Computed values

HSE06 hybrid DFT run on RaCd2P2(11-20) slab in No. 164, slab thickness = 6.6 Å finished: electron affinity (EA) = 3.04 eV
DFT (PBEsol) run on CuIn3P2S2 in No. 115, Ga on the In site (next to 2 P and 2 S), on 1 of 12 sublattice sites finished: calculated ε(lowest unoccupied) − ε(highest occupied) = 0.037 eV
optPBE-vdW run on Co2ZnSn4(10-11) slab in No. 166, slab thickness = 3.6 Å finished: electron work function = 4.45 eV
r2SCAN meta-GGA run on TiBi4 in No. 15, Zr on the Ti site, on 1 of 6 sublattice sites finished: DOS near EF (about ±0.4 eV) = 0.722 states/eV per atom
DFT-LDA run on BiSbSe3 in Pmn21, neutral Se vacancy (site 3 of 6), 40-atom cell, from the pure elements (remark: doubtful: it includes the strain energy of another functional's geometry) finished: formation enthalpy = 1.65 eV
r2SCAN meta-GGA run on α-cobalt dicyanamide finished: maximum spin magnetic moment on a single atom = 0.900 μ_B [measured: ordered moment 2.67 μB (for Co, neutron powder diffraction)]
r2SCAN meta-GGA run on MnPdO4 in No. 14, Ag on the Pd site, on 1 of 6 sublattice sites finished: total magnetic moment per cell = 1 μ_B, maximum spin magnetic moment on a single atom = 2.540 μ_B
DFT (PBEsol) run on CsCl-type HfRu(1 1 0) slab, slab thickness = 18.1 Å finished: calculated band-gap energy = 0.00 eV
DFT (PBEsol) run on dizirconium silicide in No. 140, Pd on the Si site, on 1 of 8 sublattice sites finished: ΔE_sub = 1.53 eV
TASK run on HfAsP(1 0 0) slab in No. 129, slab thickness = 7.2 Å (remark: doubtful) finished: DOS near EF (about ±0.2 eV) = 0.478 states/eV per atom
r²SCAN+rVV10 run on Ti4Ni3 in No. 148, Hf on the Ti site (site 1 of 3), on 1 of 16 sublattice sites finished: ΔE_sub = 0.69 eV
HSE06 hybrid DFT run on ZrTaC2 in Pmmn, (010) surface, 4.6 Å film finished: calculated band-gap energy = 0.00 eV